Calculated properties

crystal & space group & system & functional & remark & result & experiment \\
\hline
C$_{36}$H$_{22}$Br$_{3}$N$_{10}$ & P$\bar{1}$ & at 0.5 GPa & r2SCAN+D3(BJ) & doubtful: two programs disagree under rVV10 & lattice parameter a 7.047 Å; volumetric strain -4.519 % & C36H22Br3N10 (P-1): a = 7.238 Å (single crystal, 293 K, single-crystal X-ray diffraction, on the paper's own axes) \\
C2H3P & Cmc21 & on the lattice of C2H3As & LDA & - & hole effective mass m$_{h}$* harmonically averaged over directions 2.154 m₀ & - \\
MoCo$_{2}$NiSi$_{5}$ & Cm & - & r2SCAN & - & lattice parameter a 12.73 Å; b-axis length 3.802 Å; length of lattice vector c 5.414 Å; density ρ 5.779 g cm⁻³; average nearest-neighbor distance ⟨d$_{NN}$⟩ 2.314 Å; lattice parameter β (conventional cell) 115.2 degrees & - \\
Rb2ScAlF4Cl4 & I4/mmm & - & PBEsol & - & E$_{f}$ -2.8 eV/atom & - \\
PbS & Cmcm & - & HSE06 & - & median of the optical transition energies 3.857 eV & - \\
TaNbW2C3 & R3m & - & v2-sregTM & - & calculated band gap E$_{g}$ 0.0 eV & - \\
In$_{3}$Al$_{2}$P$_{2}$Sb$_{3}$ & R3m & -1.2% uniaxial strain along [1-100] & PBEsol & - & V/N 29 A^3/atom & - \\
SnB2VO6 & R-3 & -1.6% uniaxial strain along [0001] & HSE06 & doubtful: the k-points may have missed a band edge, or a crossing of bands & calculated band gap E$_{g}$ 2.1 eV & - \\
Rb$_{2}$CaCl$_{2}$I$_{2}$ & I4/mmm & - & PBEsol & - & effective mass of electrons 0.33 m₀ & - \\
CaEuMg4Cu4 & P-1 & - & HSE12s & - & net spin moment 0.7 μB/atom & - \\
ErZrCo2 & Amm2 & - & HSE06 & - & net spin moment 1.1 μB/atom & - \\
Bi$_{2}$Sb$_{2}$Se$_{3}$Te$_{3}$ & P2/m & - & LDA & - & V/N 29 A^3/atom & - \\
Hf$_{3}$Ta$_{4}$TiSi$_{4}$ & Amm2 & +2% biaxial strain in the (001) plane & r2SCAN+SOC & - & mean density of states in a window of roughly ±0.4 eV centred on E$_{F}$ 0.517 states/eV per atom & - \\
RhCuAl$_{4}$ & C2/m & - & MS2 & - & mean density of states in a window of roughly ±0.2 eV centred on E$_{F}$ 0.296 states/eV per atom & - \\
TiRuO$_{4}$ & C2/m & - & r2SCAN & - & ⟨d⟩ from the Ru site to its 6 NNs 1.988 Å & - \\
CdSnSb2 & Pmm2 & - & r2SCAN & - & calculated band gap E$_{g}$ 0.0 eV & - \\
VTe$_{3}$ & Cmcm & at 0.5 GPa & PBEsol+DMFT & - & max. long-lived d moment (PM state) 0.293 Bohr magnetons; maximum equal-time d-shell moment 1.940 Bohr magnetons; quasi-particle mass in units of the bare band mass 1.210 & - \\
C$_{2}$N$_{2}$S$_{3}$ & Pnma & at 6 GPa & HSE06+D3 & - & lattice parameter a 9.622 Å; b-axis length 11.85 Å; length of lattice vector c 3.716 Å; density ρ 2.323 g cm⁻³; average nearest-neighbor distance ⟨d$_{NN}$⟩ 1.428 Å; shortest S–neighbor distance in the first coordination shell 1.664 Å & C2N2S3 (Pnma): a = 10.06, b = 12.715, c = 4.24 Å (diffraction, on the paper's own axes) \\
MgTaCu$_{4}$ & F$\bar{4}$3m & -0.75% biaxial strain in the (001) plane & PBEsol & - & V/N 13 A^3/atom & - \\
Lu$_{2}$TeS & P6$_{3}$/mmc & - & PET-OMat-S (machine-learned potential) & without LO-TO splitting & ω$_{max}$(Γ) 308 cm-1 & - \\
Sc2VAsO8 & I-4 & - & HSE06+BSE & doubtful: the result may have an error that comes from the set-up or the analysis & optical gap (lowest bright exciton) 3.487 eV & - \\
Zr$_{2}$Ni$_{3}$ & Cmce & - & HSE06 & - & calculated band gap E$_{g}$ 0.0 eV & - \\
Co$_{3}$Pd$_{4}$Ni & Pmm2 & - & PBEsol & - & largest Pd–ligand distance in the first coordination shell 2.692 Å & - \\
Sr$_{2}$RuPt$_{3}$Si$_{4}$ & P$\bar{4}$m2 & - & HSE06 & - & E$_{f}$ -1.0 eV/atom & - \\